Calculated properties

PET-OMAD-S (machine-learned potential) predicts that δ-tungsten mononitride in P-6m2 has a shear modulus (Hill average) of 119.1 GPa, a Young's modulus (Hill average) of 321.8 GPa, an elastic constant C11 of 557.2 GPa, an elastic constant C12 of 213.4 GPa, an elastic constant C13 of 286.0 GPa and an elastic constant C33 of 573.3 GPa. As measured, WN (phase not stated) has a Young's modulus of 390 GPa (single crystal).

DFT-HSE06 gives orthorhombic yttrium orthotantalate in Cmmm (lattice fixed to that of ScTaO4) a theoretical smallest direct gap of 4.455 eV. As measured, unstrained YTaO4 (C2/c) has an optical gap of 5.0 eV (single crystal, absorption edge from Tauc plots of polarized transmittance).

DFT-PBEsol gives tetragonal HfS8Zr3 in P4/mmm (at 5 GPa) a volume of 18.9 Å³ per atom.

PBE+U predicts that cubic cupric chromite has a formation energy of -1.93 eV per atom. In experiments on CuCr2O4 (tetragonal, I41/amd), the formation enthalpy is -1293.3 kJ/mol (298 K).

DFT (LDA) predicts that trigonal AgBr3K2 in P-3m1 (remark: without LO-TO splitting) has a highest zone-center phonon frequency of 176 cm⁻¹.

HSE06@PBE gives LiBeAs in P4/nmm a theoretical smallest direct gap of 1.952 eV.

DFT (LDA) gives orthorhombic CGe2O6 in C222 (remark: doubtful) a hole mass (harmonic mean over directions) of 3.077 m_e.

PET-MAD-S 1.6+D3(BJ) (machine-learned potential) predicts that rhombohedral potassium lutetium sulfide in R-3m has a volume of 24.0 Å³ per atom. Experiment gives it a volume of 24.61 Å³/atom (301 K, diffraction).

DFT-PBEsol predicts that rhombohedral InO3Sc in R3c (ε_biax = +0.5% in the (10-10) plane) (remark: without LO-TO splitting) has a highest zone-center phonon frequency of 620 cm⁻¹.

DFT-PBEsol gives tetragonal HfSe4Zr in I-4m2 (-3% [001] uniaxial strain) a volume of 24.6 Å³ per atom.

HSE06@PBE predicts that rhombohedral GaInS3 in R-3 (uniaxial strain ∥ [0001]: +1.5%, transverse dimensions constant) (remark: doubtful: the step to a band edge, which was taken from another method's bands, may not hold here) has a theoretical smallest direct gap of 1.122 eV. Experiment gives unstrained GaInS3 (P61) a band gap of 2.73 eV (imaging spectroscopic ellipsometry).

PET-MAD-S 1.6+D3(BJ) (machine-learned potential) gives Sn3Si3N8 in P-6 a bulk modulus of 133 GPa.

PBE+D4 predicts that sinoite (disilicon dinitride oxide) (+3.6% (010) biaxial strain, out-of-plane dimension fixed) has a theoretical smallest direct gap of 4.906 eV.

DFT (LDA) gives hexagonal AgLiO in P63/mmc a volume of 10.5 Å³ per atom.

DFT-r2SCAN gives tetragonal Al2Cu2Ti3 in I4mm (ε_biax = -4.5% in the (001) plane) a strain normal to the (001) plane of 5.519 %.

DFT-PBEsol gives tetragonal trimolybdenum phosphide in I-42m (-1.5% [001] uniaxial strain) a volume of 14.1 Å³ per atom. In experiments on unstrained Mo3P (I-42m), the volume is 14.46 Å³/atom (173 K, diffraction).

DFT-r2SCAN gives rhombohedral N6Nb5Zr in R32 (ε_biax = +1.5% in the (10-10) plane) a lattice constant c of 16.95 Å, a density of 7.982 g/cm³, a mean distance to the nearest neighbour of 2.213 Å, a shortest distance from Nb to its first shell of neighbours of 2.197 Å, a longest distance from Nb to its first shell of neighbours of 2.261 Å and a strain normal to the (10-10) plane of -0.904 %.

DFT-r2SCAN predicts that trigonal Se5Te3Ti3W in P3m1 has a density of states within about 0.4 eV of the Fermi level of 0.448 states/eV per atom.

DFT-PBE predicts that rhombohedral AuPt in R-3m (ε_biax = +1.6% in the (0001) plane) has a volume of 16.9 Å³ per atom.

PBE+D3(BJ) gives Sr2CuO2Br2 in I4/mmm (+1.2% biaxial strain in the (100) plane) a density of states within about 0.2 eV of the Fermi level of 0.133 states/eV per atom, an energy relative to the unstrained cell of 1.124 meV/atom and a mean in-plane stress, positive in tension of 0.923 GPa.

DFT-PBEsol predicts that cubic SrVO3 in Pm-3m (spins alternating (111) planes) has a theoretical band gap of 0.00 eV.

LAK predicts that tetragonal Ag2InSn in P4/mmm (ε_biax = +3% in the (001) plane) (remark: doubtful) has a mean Fermi velocity of 11.14 10⁵ m/s.

DFT-r2SCAN predicts that orthorhombic Ba2CrO8Si2 in Pba2 has a largest spin moment on one atom of 2.010 μB.

DFT-r2SCAN predicts that monoclinic zinc pyroarsenate in C2/m has a mean electron effective mass of 0.30 electron masses.